We ran r2SCAN+rVV10 shifted to the HSE06 gap on C22H32S4 (P-1) and found that its refractive index at long wavelengths is 1.81, its electronic permittivity is 3.29, its refractive index at 589 nm is 1.88, its birefringence at long wavelengths is 0.269, its birefringence at 589 nm is 0.336 and its onset of direct absorption at 1 per μm is 2.70 eV.
When starkeyite (MgSO4·4H2O) is calculated with r2SCAN+rVV10 shifted to the HSE06 gap, the refractive index at long wavelengths is 1.51, the electronic permittivity is 2.29, the refractive index at 589 nm is 1.52, the birefringence at long wavelengths is 0.015, the birefringence at 589 nm is 0.015 and the Abbe number is 90. In experiments on it, the refractive index is 1.49 (leonhardtite (starkeyite), at 589 nm, least principal value).
When K3DyY2O6 (C2/m, #12) is calculated with r2SCAN shifted to the HSE06 gap, the refractive index at long wavelengths is 1.80, the electronic permittivity is 3.23, the refractive index at 589 nm is 1.82, the birefringence at long wavelengths is 0.068, the birefringence at 589 nm is 0.073 and the Abbe number is 43.
When Y2Ti2O7 (Cmc21, #36) is calculated with r2SCAN shifted to the HSE06 gap, the refractive index at long wavelengths is 2.11, the electronic permittivity is 4.46, the refractive index at 589 nm is 2.16, the birefringence at long wavelengths is 0.027, the birefringence at 589 nm is 0.028 and the Abbe number is 32. Experimentally, Y2Ti2O7 (Fd-3m) has a refractive index of 2.34 (quoted bulk value).
We ran r2SCAN+rVV10 shifted to the HSE06 gap on NaAu3HfTe4 (P-43m, #215) and found that its refractive index at long wavelengths is 2.92, its electronic permittivity is 8.52, its refractive index at 589 nm is 3.45, its onset of direct absorption at 1 per μm is 1.68 eV, its calculated onset above band gap is 0.26 eV and its onset of direct absorption at 10 per μm is 2.32 eV.
We ran r2SCAN shifted to the HSE06 gap on GdPS (Pnma) and found that its refractive index at long wavelengths is 3.19, its electronic permittivity is 10.2, its refractive index at 589 nm is 3.59, its birefringence at long wavelengths is 0.269, its birefringence at 589 nm is 0.569 and its onset of direct absorption at 1 per μm is 1.50 eV.
When NaBrO2·3H2O (P-1, #2) is calculated with r2SCAN+rVV10 shifted to the HSE06 gap, the refractive index at long wavelengths is 1.58, the electronic permittivity is 2.51, the refractive index at 589 nm is 1.60, the birefringence at long wavelengths is 0.202, the birefringence at 589 nm is 0.219 and the Abbe number is 41.
When PbCdIn2Cl6 (P4mm, #99) is calculated with r2SCAN+rVV10 shifted to the HSE06 gap, the refractive index at long wavelengths is 1.99, the electronic permittivity is 3.96, the refractive index at 589 nm is 2.07, the birefringence at long wavelengths is 0.010, the birefringence at 589 nm is 0.020 and the Abbe number is 18.
When CaAl2Br8 (C2/m, #12) is calculated with r2SCAN+rVV10 shifted to the HSE06 gap, the refractive index at long wavelengths is 1.76, the electronic permittivity is 3.08, the refractive index at 589 nm is 1.79, the birefringence at long wavelengths is 0.038, the birefringence at 589 nm is 0.040 and the Abbe number is 36.
When BaAu2GeS4 (C2221, #20) is calculated with r2SCAN shifted to the HSE06 gap, the refractive index at long wavelengths is 2.54, the electronic permittivity is 6.45, the refractive index at 589 nm is 2.80, the birefringence at long wavelengths is 0.195, the birefringence at 589 nm is 0.280 and the onset of direct absorption at 1 per μm is 2.09 eV.
We ran r2SCAN shifted to the HSE06 gap on CuPd2F6 (P42/mnm) and found that its refractive index at long wavelengths is 1.80, its electronic permittivity is 3.24, its refractive index at 589 nm is 1.86, its birefringence at long wavelengths is 0.012, its birefringence at 589 nm is 0.020 and its Abbe number is 16.
We ran r2SCAN+rVV10 shifted to the HSE06 gap on C6H10Cu4I4N8S2 (P-1, #2) and found that its refractive index at long wavelengths is 1.98, its electronic permittivity is 3.93, its refractive index at 589 nm is 2.05, its birefringence at long wavelengths is 0.140, its birefringence at 589 nm is 0.153 and its Abbe number is 18.
When CaY2F8 (Fmm2, #42) is calculated with r2SCAN shifted to the HSE06 gap, the refractive index at long wavelengths is 1.47, the electronic permittivity is 2.17, the refractive index at 589 nm is 1.48, the birefringence at long wavelengths is 0.015, the birefringence at 589 nm is 0.016 and the Abbe number is 97.
We ran r2SCAN shifted to the HSE06 gap on Bi10O12(SeO4)3 (C2) and found that its refractive index at long wavelengths is 2.15, its electronic permittivity is 4.64, its refractive index at 589 nm is 2.22, its birefringence at long wavelengths is 0.064, its birefringence at 589 nm is 0.074 and its Abbe number is 24.
When Ca3CoO6 (C2, #5) is calculated with r2SCAN+U shifted to the HSE06 gap, the refractive index at long wavelengths is 2.70, the electronic permittivity is 7.26, the refractive index at 589 nm is 3.73, the birefringence at long wavelengths is 0.542, the birefringence at 589 nm is 1.537 and the onset of direct absorption at 1 per μm is 1.58 eV.
We ran r2SCAN+U+rVV10 shifted to the HSE06 gap on LiFe2Cl6 (C2, #5) and found that its refractive index at long wavelengths is 1.87, its electronic permittivity is 3.50, its refractive index at 589 nm is 1.99, its birefringence at long wavelengths is 0.048, its birefringence at 589 nm is 0.092 and its onset of direct absorption at 1 per μm is 1.96 eV.
We ran r2SCAN shifted to the HSE06 gap on KYP2O7 (Cmcm, #63) and found that its refractive index at long wavelengths is 1.59, its electronic permittivity is 2.52, its refractive index at 589 nm is 1.60, its birefringence at long wavelengths is 0.026, its birefringence at 589 nm is 0.027 and its Abbe number is 72.
We ran r2SCAN+rVV10 shifted to the HSE06 gap on Zr2TeS3 (C2/m) and found that its refractive index at long wavelengths is 3.38, its electronic permittivity is 11.4, its refractive index at 589 nm is 3.92, its birefringence at long wavelengths is 0.997, its birefringence at 589 nm is 2.251 and its onset of direct absorption at 1 per μm is 0.97 eV.
When RbPdF4 (C2/c, #15) is calculated with r2SCAN shifted to the HSE06 gap, the refractive index at long wavelengths is 1.82, the electronic permittivity is 3.32, the refractive index at 589 nm is 1.97, the birefringence at long wavelengths is 0.138, the birefringence at 589 nm is 0.287 and the onset of direct absorption at 1 per μm is 2.71 eV.
When beta-SrCN2 is calculated with r2SCAN shifted to the HSE06 gap, the refractive index at long wavelengths is 1.77, the electronic permittivity is 3.15, the refractive index at 589 nm is 1.81, the birefringence at long wavelengths is 0.485, the birefringence at 589 nm is 0.527 and the Abbe number is 34.
We ran r2SCAN+rVV10 shifted to the HSE06 gap on CsLiPbCl4 (P21/m, #11) and found that its refractive index at long wavelengths is 1.84, its electronic permittivity is 3.40, its refractive index at 589 nm is 1.89, its birefringence at long wavelengths is 0.070, its birefringence at 589 nm is 0.075 and its Abbe number is 27.
We ran r2SCAN+rVV10 shifted to the HSE06 gap on Cs6TiS4 (P63mc, #186) and found that its refractive index at long wavelengths is 2.61, its electronic permittivity is 6.83, its refractive index at 589 nm is 1.85, its birefringence at long wavelengths is 0.349, its birefringence at 589 nm is 0.462 and its onset of direct absorption at 1 per μm is 0.74 eV.
When (H3O)C2O2Cl2F·5H2O (P-1, #2) is calculated with r2SCAN+rVV10 shifted to the HSE06 gap, the refractive index at long wavelengths is 1.52, the electronic permittivity is 2.30, the refractive index at 589 nm is 1.53, the birefringence at long wavelengths is 0.071, the birefringence at 589 nm is 0.076 and the Abbe number is 63.
When Cs3GeTe3 (C2/c, #15) is calculated with r2SCAN+rVV10 shifted to the HSE06 gap, the refractive index at long wavelengths is 2.32, the electronic permittivity is 5.39, the refractive index at 589 nm is 2.81, the birefringence at long wavelengths is 0.089, the birefringence at 589 nm is 0.485 and the onset of direct absorption at 1 per μm is 1.94 eV.
We ran r2SCAN+U shifted to the HSE06 gap on RaNi3V2O8(OH)2 (R-3m) and found that its refractive index at long wavelengths is 2.01, its electronic permittivity is 4.03, its refractive index at 589 nm is 2.06, its birefringence at long wavelengths is 0.046, its birefringence at 589 nm is 0.043 and its Abbe number is 25.
When RaBiPtO6 (P312, #149) is calculated with r2SCAN shifted to the HSE06 gap, the refractive index at long wavelengths is 2.52, the electronic permittivity is 6.34, the refractive index at 589 nm is 1.79, the birefringence at long wavelengths is 0.478, the birefringence at 589 nm is 1.312 and the onset of direct absorption at 1 per μm is 1.35 eV.
We ran r2SCAN+U shifted to the HSE06 gap on Ba4CeV3O12 (Im-3m, #229) and found that its refractive index at long wavelengths is 2.46, its electronic permittivity is 6.04, its refractive index at 589 nm is 2.85, its onset of direct absorption at 1 per μm is 2.44 eV, its calculated onset above band gap is 0.09 eV and its onset of direct absorption at 10 per μm is 2.45 eV.
When MoO3 (P63) is calculated with r2SCAN shifted to the HSE06 gap, the refractive index at long wavelengths is 2.44, the electronic permittivity is 5.96, the refractive index at 589 nm is 2.57, the birefringence at long wavelengths is 0.219, the birefringence at 589 nm is 0.253 and the Abbe number is 15. Experiment gives MoO3 (Pnma) a refractive index of 2.3 and an electronic permittivity of 5.31.
We ran r2SCAN+U shifted to the HSE06 gap on NiInPuO6 (P-31c, #163) and found that its refractive index at long wavelengths is 2.44, its electronic permittivity is 5.96, its refractive index at 589 nm is 2.70, its birefringence at long wavelengths is 0.158, its birefringence at 589 nm is 0.210 and its onset of direct absorption at 1 per μm is 2.52 eV.
We ran r2SCAN+rVV10 shifted to the HSE06 gap on K2CrS3 (C2/c, #15) and found that its refractive index at long wavelengths is 2.47, its electronic permittivity is 6.09, its refractive index at 589 nm is 2.70, its birefringence at long wavelengths is 0.429, its birefringence at 589 nm is 0.718 and its onset of direct absorption at 1 per μm is 1.23 eV.
We ran r2SCAN shifted to the HSE06 gap on LiCa2PuS4 (P2/m, #10) and found that its refractive index at long wavelengths is 2.31, its electronic permittivity is 5.33, its refractive index at 589 nm is 2.44, its birefringence at long wavelengths is 0.142, its birefringence at 589 nm is 0.147 and its onset of direct absorption at 1 per μm is 1.71 eV.
When La4O4Te3 (Amm2, #38) is calculated with r2SCAN shifted to the HSE06 gap, the refractive index at long wavelengths is 3.15, the electronic permittivity is 9.95, the birefringence at long wavelengths is 1.778, the birefringence at 589 nm is 0.214, the onset of direct absorption at 1 per μm is 1.54 eV and the calculated onset above band gap is 0.07 eV.